Calculated properties

[PBEsol] ζ′-Au₅Sn: formation energy = -0.06 eV per atom; vs measured: formation enthalpy -34.8 kJ/mol (ζ′, hcp)
[revPBE] trilithium hexafluoroferrate (Li₃FeF₆) [R-3] (remark: doubtful: it includes the strain energy of another functional's geometry): formation energy = -2.69 eV per atom
[LDA] Al₂TeSe [R3m]: formation energy = -0.50 eV per atom
[SevenNet-l3i5 (machine-learned potential)] LiSbOTe [R3m]: formation energy = -0.65 eV per atom
[PBE] HoFe₂Ni₄Al₆ [Immm]: formation energy = -0.48 eV per atom
[LDA] WPCl [P-6m2] (remark: doubtful: it includes the strain energy of another functional's geometry): formation energy = -0.14 eV per atom
[PET-OMAD-S (machine-learned potential)] Sc2GaN3 [Cm]: formation energy = -1.39 eV per atom
[r2SCAN] rutile GeO2 [P42/mnm] (remark: doubtful: it includes the strain energy of another functional's geometry): formation energy = -1.86 eV per atom; vs measured: formation enthalpy -580.1 kJ/mol (298.15 K)
[PBEsol] BaInBO₃F₂ [P-62c]: formation energy = -2.71 eV per atom
[PBE] TaSbO5 [Cmmm] (remark: doubtful: it includes the strain energy of another functional's geometry): formation energy = -1.87 eV per atom
[r2SCAN] tetragonal perovskite barium metatitanate (remark: doubtful: it includes the strain energy of another functional's geometry): formation energy = -3.37 eV per atom; vs measured: formation enthalpy -1659.8 kJ/mol, or -3.4405 eV/atom (298 K)
[PBEsol] TiAlO₃ [R3c]: formation energy = -2.95 eV per atom
[SevenNet-l3i5 (machine-learned potential)] ScPb₂BiO₆ [Amm2]: formation energy = -1.58 eV per atom
[r2SCAN] HfZr₃V₂N₆ [P-3m1] (remark: doubtful: it includes the strain energy of another functional's geometry): formation energy = -1.37 eV per atom
[PBEsol] Ba₃MgSi₈ [Cmmm]: formation energy = -0.20 eV per atom
[PBEsol] TiTaNbC3 [I4mm]: formation energy = -0.78 eV per atom
[PBE+D3(BJ)] Na₂H₂PCl [Pm]: formation energy = -0.65 eV per atom
[PBE+U] MgCuVO₄ [Cmcm]: formation energy = -2.22 eV per atom
[PBE+rVV10L] Ge₂SiN₄ [P2₁/m] (remark: doubtful: it includes the strain energy of another functional's geometry): formation energy = -0.46 eV per atom
[PBEsol] AgAuIn2O4 [P-6m2]: formation energy = -1.04 eV per atom
[PBE] Ca₂AuScO₄ [P4/mmm]: formation energy = -2.13 eV per atom
[PET-OMAD-S (machine-learned potential)] ScMg₂TaS₆ [Fm-3m]: formation energy = -0.78 eV per atom
[PBE] SnSi3O8 [Immm]: formation energy = -2.25 eV per atom
[SCAN] In₂AsSb [P3m1] (remark: doubtful: it includes the strain energy of another functional's geometry): formation energy = -0.21 eV per atom
[PBEsol] KLaTi₂O₆ [Amm2] (remark: doubtful: it includes the strain energy of another functional's geometry): formation energy = -3.18 eV per atom
[LDA] Ba₂BiTaSe₆ [Fm-3m] (remark: doubtful: it includes the strain energy of another functional's geometry): formation energy = -0.99 eV per atom
[MACE-MPA-0+D3(BJ) (machine-learned potential)] Ga₂SeS [P-6m2]: formation energy = -0.66 eV per atom
[PBEsol] NiFe₂ [Fm-3m]: formation energy = 0.56 eV per atom
[PBEsol] NaCuZnTe₂ [P-4m2]: formation energy = -0.25 eV per atom
[WC] CuCo₂Ni [P-6m2] (remark: doubtful: it includes the strain energy of another functional's geometry): formation energy = 0.08 eV per atom
[PBE] 2H-barium manganese trioxide [P6₃/mmc], ferromagnetically ordered (remark: doubtful: it includes the strain energy of another functional's geometry): formation energy = -2.30 eV per atom
[r2SCAN] HfO2 [P42/nmc]: formation energy = -3.75 eV per atom; vs measured: HfO2 (phase not stated): formation enthalpy -1120 kJ/mol (298 K)